First-principles data

Calculations on ReSn4 (Fmmm, no. 69) (in the MnSn4 lattice) with LDA+SOC yield a calculated electronic band gap of 0.00 eV. With optPBE-vdW, we obtain for Cu3SbS4 (P-43m, no. 215) a volume per atom of 20.4 Å³/atom. In the lab, Cu3SbS4 (I-42m) shows a volume of 19.49 Å³/atom (diffraction). With AM05, we obtain for CaNbO3 (R-3c, no. 167) a volume per atom of 12.3 Å³/atom. Calculations on Ta2InAl (I-4m2, no. 119) with SCAN yield a DOS near EF (about ±0.2 eV) of 0.564 states/eV per atom and an avg. Fermi velocity vF of 4.463 10⁵ m/s.